Calculated properties

At the DFT (r2SCAN) level, RbAl(SO4)2 (P-3m1) shows a V/N of 14.4 Å³/atom.

At the r2SCAN+U level, CuFeF4 (Pc) shows a V/N of 11.7 Å³/atom.

According to DFT-PBE, V4WN5 (P-6m2) has a V/N of 9.0 Å³/atom.

According to hybrid DFT (HSE06), PbBaRaTeO₆ (R3, rhombohedral) has a V/N of 16.4 Å³/atom.

According to DFT (r2SCAN), A15 Nb₃Te has a V/N of 18.3 Å³/atom.

According to DFT (r2SCAN), LaCo3PtBe4 (I4mm) has a V/N of 12.4 Å³/atom.

At the DFT (r2SCAN) level, Ag2MnGaTe4 (Pmn21) shows a V/N of 28.0 Å³/atom.

According to r2SCAN+rVV10, Cr₃Si₁₁O₁₆Se₉ (P-3m1, trigonal) has a V/N of 17.6 Å³/atom.

According to DFT (r2SCAN), RbICl2 (R-3m) has a V/N of 33.8 Å³/atom.

According to HSEsol, ordered AlAs₀.₂₅P₀.₇₅ (P-43m, cubic) has a V/N of 20.8 Å³/atom.

According to DFT (r2SCAN), MgCePN (R-3m, rhombohedral) has a V/N of 18.5 Å³/atom.

At the DFT (r2SCAN) level, ordered ThAuIn₀.₅Al₀.₅ (P-4m2, tetragonal) shows a V/N of 26.6 Å³/atom.

At the DFT-PBE level, cesium hexachloroniobate(V) (P6₃mc, hexagonal) shows a V/N of 38.2 Å³/atom.

According to DFT (r2SCAN), AuPbF₈ (P1, triclinic) has a V/N of 15.6 Å³/atom.

At the DFT (r2SCAN) level, VCoCdO₄ (Imma, orthorhombic) shows a V/N of 11.6 Å³/atom.

Measurements on AgGaSe2 (I-42d) find a volume of 24.42 Å³/atom (diffraction). At the r2SCAN+rVV10 level, chalcopyrite silver gallium selenide (I-42d, tetragonal) shows a V/N of 24.5 Å³/atom.

At the DFT (r2SCAN) level, Cr₃CAs (I4/mcm, tetragonal) shows a V/N of 11.9 Å³/atom.

At the r2SCAN+D4 level, BiSb3S6 (Pmc21) shows a V/N of 24.9 Å³/atom.

At the r2SCAN+D4 level, Cl₂·H₂O (P2₁, monoclinic) shows a V/N of 17.1 Å³/atom.

At the DFT (r2SCAN) level, BeNi₂Co₂ (I4/mmm, tetragonal) shows a V/N of 9.9 Å³/atom.

At the PBE+U level, cubic thallium manganese chloride shows a V/N of 26.6 Å³/atom.

According to DFT (r2SCAN), PbGeF₆ (R-3m, rhombohedral) has a V/N of 12.8 Å³/atom.

According to DFT (r2SCAN), Cs2OsF6 (P-3m1) has a V/N of 18.8 Å³/atom.

At the DFT (r2SCAN) level, OsFeMnMgO₆ (R3, rhombohedral) shows a V/N of 10.6 Å³/atom.